Task: estimate the PET-MAD-S 1.6 (machine-learned potential) result for RuTiC (P-62m).
Answer: bulk modulus B 265 GPa

Task: estimate the MACE-MPA-0 (machine-learned potential) result for IrTaBa$_{2}$O$_{6}$ (P4/mmm).
Answer: bulk modulus B 159 GPa

Q: What does EAM (force field) give for Ni$_{2}$CoPt (R3m)?
A: The bulk modulus B is 180 GPa.

Task: estimate the SevenNet-0 (machine-learned potential) result for AlY$_{3}$N$_{4}$ (R-3m) (constrained to the Y$_{3}$ScN$_{4}$ lattice).
Answer: bulk modulus B 136 GPa

Task: estimate the PBE result for B20 CoSi (remark: doubtful).
Answer: bulk modulus B 220 GPa
Experiment gives it a bulk modulus of 207 GPa.

Task: estimate the PET-OMAD-S (machine-learned potential) result for Lu$_{3}$C$_{2}$I (P-3m1).
Answer: bulk modulus B 86 GPa

Task: estimate the PBEsol result for LaMg$_{4}$NaAs$_{4}$ (P2/m).
Answer: bulk modulus B 52 GPa

Task: estimate the PBE result for TiZrPb$_{2}$O$_{6}$ (I4mm).
Answer: bulk modulus B 47 GPa
In experiments on PbZr0.5Ti0.5O3 (alloy), the bulk modulus is 76 GPa (ceramic, sample possibly porous).

Q: What does non-SCC DFTB (tight binding) give for β-Si$_{3}$N$_{4}$ (initially P63/m)?
A: The bulk modulus B is 315 GPa.
In experiments on it, the bulk modulus is 259 GPa (single crystal, from elastic constants measured by Brillouin scattering).

Task: estimate the PBEsol result for tetragonal RuTa.
Answer: bulk modulus B 273 GPa

Q: What does SevenNet-l3i5 (machine-learned potential) give for NbBiO$_{4}$ (Cmmm)?
A: The bulk modulus B is 141 GPa.

Task: estimate the PET-OMat-S (machine-learned potential) result for Cu3PBi (Pmm2).
Answer: bulk modulus B 65 GPa

Task: estimate the SevenNet-0 (machine-learned potential) result for SnHfS$_{4}$ (R-3m).
Answer: bulk modulus B 88 GPa

Q: What does PET-MAD-S 1.6 (machine-learned potential) give for BAl2As3 (P3m1)?
A: The bulk modulus B is 82 GPa.

Q: What does EAM (force field) give for TiTa6 (R-3)?
A: The bulk modulus B is 173 GPa.

Q: What does PET-OMat-S (machine-learned potential) give for NbTaHf$_{2}$C$_{4}$ (C2/m)?
A: The bulk modulus B is 263 GPa.

Q: What does GFN1-xTB (tight binding) give for ordered Si$_{0.125}$Ge$_{0.875}$ (P-43m)?
A: The bulk modulus B is 70 GPa.

Task: estimate the GFN1-xTB (tight binding) result for Ga$_{6}$P$_{5}$As (Cm).
Answer: bulk modulus B 67 GPa

Task: estimate the LDA result for ScGa2AlS6 (R3).
Answer: bulk modulus B 98 GPa

Q: What does MACE-MPA-0 (machine-learned potential) give for PtSi (F-43m)?
A: The bulk modulus B is 117 GPa.

Q: What does SevenNet-0 (machine-learned potential) give for ZrHfGe$_{2}$O$_{8}$ (C2/m)?
A: The bulk modulus B is 124 GPa.

Task: estimate the CHGNet 0.3.0 (machine-learned potential) result for cubic perovskite SnPbO$_{3}$.
Answer: bulk modulus B 137 GPa

Q: What does MACE-MPA-0 (machine-learned potential) give for ordered Sn$_{0.5}$Si$_{0.5}$O$_{2}$ (Pnc2)?
A: The bulk modulus B is 136 GPa.

Task: estimate the PBEsol result for ZrSe$_{2}$ (P2$_{1}$/c).
Answer: bulk modulus B 50 GPa

Q: What does SevenNet-l3i5 (machine-learned potential) give for Co$_{3}$TaTi$_{2}$ (P4/mmm)?
A: The bulk modulus B is 166 GPa.

Q: What does PET-OMat-S+D3(BJ) (machine-learned potential) give for In8Te4Se3S (P3m1)?
A: The bulk modulus B is 27 GPa.

Q: What does PET-OMat-S (machine-learned potential) give for In$_{2}$NS (R-3m)?
A: The bulk modulus B is 89 GPa.

Q: What does PET-OMAD-S (machine-learned potential) give for ordered Na$_{0.75}$Li$_{0.25}$I (P-43m)?
A: The bulk modulus B is 11 GPa.

Q: What does SevenNet-l3i5 (machine-learned potential) give for ordered Si$_{0.5}$Sn$_{0.5}$ (P6$_{3}$mc)?
A: The bulk modulus B is 50 GPa.

Q: What does MACE-MPA-0 (machine-learned potential) give for NiCo$_{2}$Fe (Pmm2)?
A: The bulk modulus B is 176 GPa.

Task: estimate the optB88-vdW result for B$_{2}$NP (P-6m2).
Answer: bulk modulus B 90 GPa

Task: estimate the SevenNet-0+D3(BJ) (machine-learned potential) result for AlGaInN$_{3}$ (Cc).
Answer: bulk modulus B 176 GPa